Y2Sc2InN5 (space group R3m), -4.5% biaxial strain in the (11-20) plane
functional: PBE
volume: 12 A^3/atom

Br₅Cs₃Mg (space group I4/mcm)
functional: PBEsol
volume: 39 A^3/atom

AsNb₃P₂ (space group Cm), Cm order with 42% unlike pairs
functional: PBE
volume: 17 A^3/atom

Ag₄CoFe₃Pt₄ (space group Pmm2)
functional: EAM (force field)
volume: 14 A^3/atom

GeHfSe₈Si₂ (space group P3m1)
functional: LDA
volume: 49 A^3/atom

InNiZnZr₂ (space group Cmmm), at 5 GPa
functional: PET-OMAD-S (machine-learned potential)
volume: 17 A^3/atom

HfN₂VW₂ (space group P4mm)
functional: LDA
volume: 12 A^3/atom

Ga₃InO₈Zn₂ (space group R3̄m)
functional: r²SCAN
volume: 11 A^3/atom

ordered Hf₀.₄Zr₀.₆O₂ (space group I4/mmm), +3% biaxial strain in the (001) plane
functional: MACE-MPA-0 (machine-learned potential)
volume: 12 A^3/atom

2H-AsIn, -3% biaxial strain in the (0001) plane
functional: PET-OMAD-S (machine-learned potential)
volume: 27 A^3/atom
lab value: unstrained AsIn (F-43m): volume = 27.79 Å³/atom (diffraction)

CrMnO4 (space group Cmmm), -1.5% uniaxial strain along [100]
functional: PBEsol
volume: 9 A^3/atom
lab value: unstrained CrMnO4 (Cmcm): volume = 12.84 Å³/atom (298 K, diffraction)

AgSTeY (space group Pmm2), +2% biaxial strain in the (001) plane
functional: PBEsol
volume: 25 A^3/atom

w-BN, -1.5% biaxial strain in the (0001) plane
functional: PBE
volume: 6 A^3/atom
lab value: unstrained BN (F-43m): volume = 5.91 Å³/atom (diffraction)

WTiO4 (space group Cmmm), at 2 GPa
functional: PBEsol
volume: 11 A^3/atom

LaOs₃Si₂ (space group P6/mmm)
functional: PBE
volume: 17 A^3/atom

AlCu (space group Pm3̄m)
functional: PET-MAD-S 1.6 (machine-learned potential)
volume: 13 A^3/atom
lab value: AlCu (C2/m): volume = 14.03 Å³/atom (diffraction)

TaRuRhCo (space group Pmmm), at 7.5 GPa
functional: PBE
volume: 14 A^3/atom

CsCl-type AuMg
functional: r²SCAN+rVV10
volume: 17 A^3/atom
lab value: volume = 17.31 Å³/atom (diffraction)

Ac₄Ge₂HgLi (space group R3̄m)
functional: PBEsol
volume: 29 A^3/atom

Ge₂IrNi₇Si₆ (space group Pm), +1% biaxial strain in the (001) plane
functional: PBE
volume: 13 A^3/atom

Li2Ni3Ga (space group R-3m), +2% biaxial strain in the (10-10) plane
functional: PET-OMat-S (machine-learned potential)
volume: 13 A^3/atom

ordered Mg₀.₂₅Zn₀.₇₅O (space group R3m), -1% biaxial strain in the (10-10) plane
functional: PET-OMAD-S (machine-learned potential)
volume: 12 A^3/atom

β-Sn
functional: GFN1-xTB (tight binding)
volume: 22 A^3/atom
lab value: volume = 27.06 Å³/atom (298 K, diffraction)

W2PtNi (space group Pmmm), +1.5% biaxial strain in the (001) plane
functional: PET-OMat-S (machine-learned potential)
volume: 15 A^3/atom

N₅NbTi₄ (space group R3̄m), +0.8% uniaxial strain along [0001]
functional: r²SCAN
volume: 10 A^3/atom

cubic AlN (space group F4̄3m)
functional: PBE+D3
volume: 11 A^3/atom
lab value: AlN (P63mc): volume = 10.43 Å³/atom (diffraction)

PtZnAl4 (space group I422), -0.8% uniaxial strain along [001]
functional: LDA
volume: 15 A^3/atom

Nb₂Zr (space group I4/mmm)
functional: PBEsol
volume: 19 A^3/atom

AuBiIn (space group F4̄3m)
functional: RPBE
volume: 28 A^3/atom

TaWS2Se2 (space group P-6m2), at 2 GPa
functional: PBE+D3(BJ)
volume: 19 A^3/atom

Al₃In₂N₇Sc₂ (space group Cm)
functional: PET-OMAD-S (machine-learned potential)
volume: 10 A^3/atom

Mo₆NdTe₈ (space group R3̄)
functional: PBEsol
volume: 24 A^3/atom